When NiLiAs2O7 (space group P21, monoclinic) is calculated with PBE+U, the lattice constant a is 4.957 Å, the lattice parameter b is 8.262 Å, the c lattice constant is 7.415 Å and the angle β between the conventional lattice vectors a and c is 109.3 degrees. When ordered In0.5Ga1.5O3 (space group Cm, monoclinic) is calculated with PBE, the calculated Eg is 1.67 eV. As measured, In0.5Ga1.5O3 (alloy, monoclinic beta-Ga2O3 type (dominant), C2/m) has a band gap of 4.55 eV (film). When ordered In0.5Al0.5P (space group P-4m2, tetragonal) ((001)-plane biaxial strain: +1.6%, cell clamped out of plane) is calculated with PET-MAD-S 1.6 (machine-learned potential) (remark: without LO-TO splitting), the highest Γ-point phonon frequency is 387 cm⁻¹. We ran PBE+D3(BJ) on VInAs2Cl2 (space group Amm2, orthorhombic) and found that its volume per atom is 25.0 Å^3/atom. We ran PBE on ordered In0.5Ga0.5N (space group Cm, monoclinic) (ε_[100] = +3%, uniaxial) and found that its calculated Eg is 0.21 eV. In experiments on In0.5Ga0.5N (alloy, wurtzite, P63mc), the band gap is 1.75 eV (film, 295 K, optical absorption). We ran PBE+U on Cu2MnAlO5 (space group P63/mmc) and found that its formation enthalpy is -1.80 eV/atom. We ran PBEsol on Ge3Hf3N8 (space group P-6, hexagonal) and found that its calculated smallest direct gap is 1.538 eV. We ran PBE on an atomically thin sheet of ZnCaCl4 and found that its formation enthalpy is -1.81 eV/atom. When B2AlAsSb2 (space group P3m1) is calculated with LDA, the mh* (harmonic average over directions) is 0.241 m_0. We ran vdW-DF2 on ZnPbSSe (space group P3m1, trigonal) (ε_[1-100] = +1.5%, uniaxial) (remark: doubtful: the gap is so narrow that the bands may be inverted) and found that its average electron effective mass is 0.14 m_0. When CoCu3Al3 (space group R3m) (+1.2% biaxial strain in the (0001) plane) is calculated with PBEsol, the lattice constant a is 2.726 Å, the c lattice constant is 41.91 Å, the calculated density is 6.107 g/cm3, the mean nearest-neighbour (NN) spacing is 2.508 Å, the minimum first-shell distance around Cu is 2.538 Å and the distance from Cu to its farthest first-shell neighbor is 2.726 Å. We ran PBEsol on PbSbS2Br (space group C2/m) (-1% uniaxial strain along [100]) and found that its volume per atom is 27.5 Å^3/atom.